Calculated properties

ordered Sn0.1Si0.4Ge0.5 (I-4m2) by r2SCAN -> atomic volume 22.6 Å3/atom
NiAgIn (P3m1), +2% uniaxial deformation along [1-100] by PBEsol -> lattice parameter a 4.478 Å, lattice parameter c 5.527 Å, ρ_calc 9.943 g/cm³, ⟨d_NN⟩ 2.673 Å, d_min(Ni–first shell) 2.660 Å, d_max from Ni to its first coordination shell 3.356 Å
HfZr2TiO8 (Pm), +3% biaxial strain in the (001) plane by PBEsol -> electron effective mass 1.12 m₀
γ-copper(I) iodide (F-43m), ε_biax = +1% in the (111) plane by GFN1-xTB (tight binding) -> electron effective mass 0.17 m₀; vs experiment: unstrained CuI (γ, zincblende, F-43m): electron mass 0.3 m_e
NbWS3Te (P3m1) by rev-vdW-DF2 -> D(E) averaged from about 0.2 eV below to about 0.2 eV above E_F 0.471 states/eV per atom
wurtzite zinc selenide (P63mc) by PBE -> atomic volume 23.6 Å3/atom; vs experiment: volume 22.39 Å³/atom (diffraction)
Ge2SiN4 (I-42d), ε_biax = -2.4% in the (001) plane by HSE06@PBE -> calculated minimum direct band gap 4.344 eV
Cd2SiGeO6 (R3) by LDA (remark: doubtful) -> hole effective mass (harmonic mean over directions) 2.259 m₀